DFT results

formula & symmetry & system & functional & remark & cell volume per atom [Å3/atom] & expt. \\
\hline
kesterite-type Cu2ZnSiS4 & - & - & PET-MAD-S 1.6 (machine-learned potential) & - & 17.9 & Cu2ZnSiS4 (Pmn21): volume = 18.26 Å³/atom (296 K, diffraction) \\
PdGa4 & Ccce, #68 & - & MACE-MPA-0 (machine-learned potential) & - & 18.3 & - \\
Hf3ZrBi2As2 & P3m1, #156 & - & MS0 & - & 22.1 & - \\
Ti8Ir3Cu5 & P4mm & - & r2SCAN & - & 14.5 & - \\
In2ZrI6 & R-3 & - & r²SCAN+rVV10 & - & 40.2 & - \\
Ga5Al3As8 & Amm2, #38 & - & r2SCAN & - & 22.8 & - \\
Cr6FeCoB4 & Amm2, #38 & (001) in-plane biaxial strain of +0.8% & PBEsol & - & 9.0 & - \\
In7GaP5Sb3 & R3m & -0.75% biaxial strain in the (0001) plane & MACE-MPA-0+D3(BJ) (machine-learned potential) & - & 28.0 & - \\
CaMn2O5 & Pmmn, #59 & - & SevenNet-l3i5 (machine-learned potential) & not the ground state; doubtful & 10.9 & - \\
MgBeSi2As4 & I-4, #82 & (001) in-plane biaxial strain of -3% & LDA & - & 20.0 & - \\
Ga2Al4As3Sb3 & P3m1, #156 & - & r2SCAN & - & 26.1 & - \\
ScICl & P1, #1 & (001) in-plane biaxial strain of +1.5% & r²SCAN+D3(BJ) & - & 29.5 & - \\
Zr8Rh2FeNi & P42_12, #90 & - & PBEsol & - & 18.5 & - \\
Po3AsP & P2/c, #13 & (100) in-plane biaxial strain of +1.5% & rev-vdW-DF2 & - & 30.1 & - \\
W3GaC2 & P6_3/mmc, #194 & P = 16 GPa & CHGNet 0.3.0 (machine-learned potential) & - & 11.7 & - \\
MoS2 & R-3m, #166 & - & r²SCAN+rVV10 & - & 19.6 & MoS2 (R3m): volume = 17.73 Å³/atom (diffraction) \\
C3H20N4O10 & Fmm2 & at 3 GPa & r²SCAN+D3(BJ) & - & 7.2 & C3H20N4O10 (Fmm2) at ambient pressure: volume = 8.10 Å³/atom (diffraction) \\
Ag3CuSe2 & R32, #155 & (11-20) in-plane biaxial strain of -0.5% & PBEsol & - & 20.2 & - \\
C5FeSe5 & C2/c & - & r²SCAN+rVV10 & - & 24.6 & - \\
Pd7Co & I4/mmm, #139 & - & LDA & not the ground state & 13.8 & - \\
Y3RuGa3Ge2 & P-62m, #189 & - & optB88-vdW & - & 20.2 & - \\
Mg4La4BiAs3O2 & Amm2, #38 & - & HSE06 & - & 21.3 & - \\
arsenopyrite-type IrN2 & - & uniaxially strained by -0.5% along [010] & HSE06 & - & 9.0 & - \\
Pb2HfTiO6 & P4/mmm, #123 & ordering with P4/mmm symmetry, 67% of pairs unlike & PET-MAD-S 1.6 (machine-learned potential) & - & 13.1 & - \\